DFT results

Hf6CoNi3Si6 in Cm, (001) biaxial strain, ε_∥ = +1.5%, ε_⊥ = 0
functional: PW91
theoretical band gap: 0.00 eV

ordered PbHf0.5Zr0.5O3 in P4/mmm
functional: HSE06
theoretical smallest direct gap: 3.485 eV

HfNbSiGe in Pmm2
functional: PET-OMAD-S (machine-learned potential)
bulk modulus: 135 GPa

CoSb3 in Im-3, +1.5% uniaxial strain along [111], other dimensions held
functional: r2SCAN
mean distance to the nearest neighbour: 2.533 Å
shortest distance from Sb to its first shell of neighbours: 2.531 Å
longest distance from Sb to its first shell of neighbours: 2.547 Å

Ga2TeSe in Cm
functional: optB88-vdW
theoretical smallest direct gap: 0.364 eV
measured: GaTe0.5Se0.5 (alloy, monoclinic, C2/m): band gap = 1.8 eV (nanostructure, photoluminescence)

zinc-blende GaN in F-43m
functional: PBE+D3(BJ)
density: 6.029 g/cm³
mean distance to the nearest neighbour: 1.957 Å
lattice constant a: 4.518 Å
shortest distance from Ga to another atom: 1.957 Å
measured: density = 6.095 g/cm³ (zincblende), a = 4.5 Å (zincblende, 298 K)

InCu7O4 in C2/m
functional: PBE
transverse speed of sound in a polycrystal: 1.180 km/s
elastic Debye temperature: 163.3 K

BeMg3Hg3S7 in R3m
functional: PBEsol+D3(BJ)
volume: 22.2 Å³/atom

HgGaSeTe in P4/mmm
functional: optB86b-vdW
density of states within about 0.2 eV of the Fermi level: 0.424 states/eV per atom
mean Fermi velocity: 7.931 10⁵ m/s

InGa4N2Sb3 in R3m
functional: PBEsol
formation energy: 0.14 eV/atom

AuAlTeSe in P4/nmm
functional: rev-vdW-DF2
volume: 23.4 Å³/atom

δ2-MoN
functional: PBEsol
lattice constant a: 2.828 Å
lattice constant c: 5.636 Å
density: 9.355 g/cm³
mean distance to the nearest neighbour: 2.157 Å
shortest distance from Mo to its first shell of neighbours: 2.157 Å
longest distance from Mo to its first shell of neighbours: 2.157 Å
measured: MoN (hexagonal): density = 9.2 g/cm³ (298 K)